Calculated properties

Task: estimate the PBEsol result for a NiPtGeSi(010) slab (space group Pmc21) (film 17.6 angstroms in thickness).
Answer: nearest-neighbor distance averaged over all atoms 2.355 angstrom, film thickness t from the outermost nuclear positions 16.36 angstrom and shortest interatomic distance 2.310 angstrom

Task: estimate the rev-vdW-DF2 result for Pb_{In} in Ga3InTe4 (space group P3m1) (on 1 of 4 sublattice sites).
Answer: DOS within ~0.4 eV of EF 0.101 states/eV per atom

Task: estimate the HSE06@PBE result for a thin (100)-oriented layer of Ga2O3 (thickness of about 12 Å, with substitution of the outermost Ga by Al).
Answer: theoretical min. direct gap 4.331 eV

Q: What does MACE-MPA-0+D3(BJ) (machine-learned potential) give for ZnAl2O4 spinel (space group Fd-3m)?
A: The average volume per atom is 9.6 Å³/atom.
As measured, ZnAl2O4 (Fd-3m) has a volume of 9.44 Å³/atom (diffraction).